Simulation summary

With SevenNet-0 (machine-learned potential), we obtain for Zn2Pt2Si (No. 164) (remark: without LO-TO splitting) a highest zone-center phonon of 267 cm⁻¹. Calculations on YAgTe2 (No. 160) with r²SCAN+D3(BJ) yield a lattice constant a of 4.732 Å, a lattice constant c of 21.89 Å, a density of 5.306 g/cm³ and a mean distance to the nearest neighbour of 2.835 Å. In the lab, YAgTe2 (trigonal, CuScS2 type, P3m1) shows a density of 6.6 g/cm³ (X-ray). With r²SCAN+SOC, we obtain for PtRhIr2 (No. 25) a volume of 14.3 Å³ per atom. Calculations on PoCl (No. 12) with rVV10 (remark: doubtful: the gap is so narrow that the bands may be inverted) yield a hole mass (harmonic mean over directions) of 0.820 m_e. With PBEsol, we obtain for YTiWIr2 (I-4m2) a formation energy of -0.54 eV per atom. Calculations on Ta2Pd (P4/nmm) with HSE06 yield a lowest optical phonon at the zone centre (negative if imaginary) of 82.78 cm⁻¹. With DD-PBE0, we obtain for Bi2O2Se (I4/mmm) (+3.6% shear strain between [100] and [001]) a calculated band gap of 0.83 eV. Calculations on NiPdSi2 (No. 8) with HSE06 (remark: doubtful: it includes the strain energy of another functional's geometry) yield a formation energy of -0.35 eV per atom. With PBEsol, we obtain for SnAlZn2Ba (No. 107) a calculated band gap of 0.00 eV. Calculations on CeNaS2 (No. 166) (keeping the NaCeSe2 lattice) with r2SCAN yield a largest spin moment on one atom of 0.988 μB. Calculations on strontium tin oxide (SrSnO3) (No. 74) with rigid-ion Morse (force field) yield a volume of 13.4 Å³ per atom. Experiment gives SrSnO3 (Pnma) a volume of 13.13 Å³/atom (diffraction). With r2SCAN, we obtain for Pd4Mo (No. 166) (biaxial ε_∥ = -0.75%, (0001) plane) a lattice constant a of 2.743 Å, a lattice constant c of 34.14 Å, a density of 11.68 g/cm³, a mean distance to the nearest neighbour of 2.732 Å, a shortest distance from Mo to its first shell of neighbours of 2.725 Å and a longest distance from Mo to its first shell of neighbours of 2.743 Å. Calculations on diindium sulfide (In2S) (No. 164) with BEEF-vdW yield a formation energy of -0.36 eV per atom. Calculations on ordered Mg0.5Zn0.5S0.5Se0.5 (No. 186) with HSE06 yield a calculated smallest direct gap of 3.098 eV. With HSE06, we obtain for Rh6Hf2C (No. 225) a density of states within about 0.2 eV of the Fermi level of 0.531 states/eV per atom. With PBEsol, we obtain for BiCs2Rb (No. 225) (remark: without LO-TO splitting) a highest zone-center phonon of 64 cm⁻¹.